Calculations on AlB2-type VB<sub>2</sub> (space group P6/mmm) with PET-OMAD-S (machine-learned potential) yield a volume of 7.7 Å³ per atom. When VB2 (P6/mmm) is measured, the volume is 7.93 Å³/atom (295 K, diffraction). Calculations on YSc<sub>2</sub>AlN<sub>4</sub> (space group R-3m) with hybrid DFT (HSE06) yield a volume of 11.3 Å³ per atom.